Computed values

MgNb4O10 (P1, triclinic) / DFT-r2SCAN / shear elastic modulus 80 GPa / E 206 GPa
rhombohedral lead zirconium oxide (R3m, rhombohedral) / r2SCAN+rVV10 / shear elastic modulus 59.5 GPa / E 156 GPa
H6IrY (F-43m, cubic) / DFT-r2SCAN / shear elastic modulus 31 GPa / E 81 GPa
Cu2H12N4O4S (I-4, tetragonal) / r2SCAN+U / shear elastic modulus 7 GPa / E 20 GPa
triiron silicide (Fm-3m, cubic) / DFT-r2SCAN / shear elastic modulus 49 GPa / E 136 GPa; vs experiment: shear modulus 88 GPa (experimental value quoted from Rausch and Kayser), Young's modulus 200 GPa (polycrystal, 293 K, flexural resonance)
Cd4S3Se (I-42m, tetragonal) / DFT-r2SCAN / shear elastic modulus 17 GPa / E 45 GPa
SrAg4Au (P-6m2) / DFT-r2SCAN / shear elastic modulus 27 GPa / E 73 GPa
Mo3O4 (P63/m) / DFT-r2SCAN / shear elastic modulus 91 GPa / E 231 GPa
Be7MgO8 (P3m1, trigonal) / DFT-r2SCAN / shear elastic modulus 126 GPa / E 313 GPa
Ca6FeN5 (Pnma) / DFT-r2SCAN / shear elastic modulus 38 GPa / E 99 GPa
GdRu2Sb (Fm-3m, cubic) / DFT-r2SCAN / shear elastic modulus 80 GPa / E 207 GPa
Hf3Sn5S12 (R-3m) / r2SCAN+rVV10 / shear elastic modulus 20 GPa / E 52 GPa
Se8S (C2) / r2SCAN+rVV10 / shear elastic modulus 11 GPa / E 28 GPa
Ga2InN3 (Cmc21, orthorhombic) / r2SCAN+rVV10 / shear elastic modulus 89 GPa / E 228 GPa
Cs4S2SeTe3 (P-1, triclinic) / r2SCAN+rVV10 / shear elastic modulus 8 GPa / E 21 GPa
B2CMg (Cmcm, orthorhombic) / DFT-r2SCAN / shear elastic modulus 121 GPa / E 290 GPa
Ag3AuGa2In2Te8 (P2, monoclinic) / r2SCAN+rVV10 / shear elastic modulus 16 GPa / E 43 GPa
Au2InTe4Tl (I222, orthorhombic) / DFT-r2SCAN / shear elastic modulus 10 GPa / E 24 GPa
tellurium(IV) oxide (P-3m1, trigonal) / DFT-r2SCAN / shear elastic modulus 23 GPa / E 58 GPa; vs experiment: TeO2 (amorphous): Young's modulus 50.7 GPa (298 K, ultrasonic); TeO2 (tetragonal, P41212): shear modulus 20.15 GPa (298 K, Hill average from single-crystal constants, ultrasonic pulse)
LiO6ScTe2 (R3, rhombohedral) / r2SCAN+D4 / shear elastic modulus 22 GPa / E 54 GPa
Th2C3 (I-43d) / DFT-r2SCAN / shear elastic modulus 87 GPa / E 218 GPa
B2LuO6V (R-3, rhombohedral) / r2SCAN+U / shear elastic modulus 78 GPa / E 204 GPa
O11Ta4Tl2 (C2/c, monoclinic) / DFT-r2SCAN / shear elastic modulus 56 GPa / E 152 GPa
vanadium(II) oxide (P63/mmc, hexagonal) / DFT-r2SCAN / shear elastic modulus 104 GPa / E 264 GPa
N2WZr2 (I4/mmm, tetragonal) / DFT-r2SCAN / shear elastic modulus 157 GPa / E 395 GPa
LaLiO4Pt2 (P42/mmc, tetragonal) / DFT-r2SCAN / shear elastic modulus 58 GPa / E 153 GPa
O8SnW2 (C2/c, monoclinic) / r2SCAN+U / shear elastic modulus 51 GPa / E 127 GPa
AuCuSiTe4Zn (I-4, tetragonal) / DFT-r2SCAN / shear elastic modulus 25 GPa / E 65 GPa
tungsten oxide tetrafluoride (I4, tetragonal) / r2SCAN+rVV10 / shear elastic modulus 18 GPa / E 43 GPa
Ca2Hg2O12Ti3Zr (P21/c, monoclinic) / DFT-r2SCAN / shear elastic modulus 97 GPa / E 248 GPa
In2MgS2Se2 (P2/m, monoclinic) / r2SCAN+rVV10 / shear elastic modulus 37 GPa / E 90 GPa
Mo4Se3Te5 (Pm, monoclinic) / r2SCAN+rVV10 / shear elastic modulus 23 GPa / E 59 GPa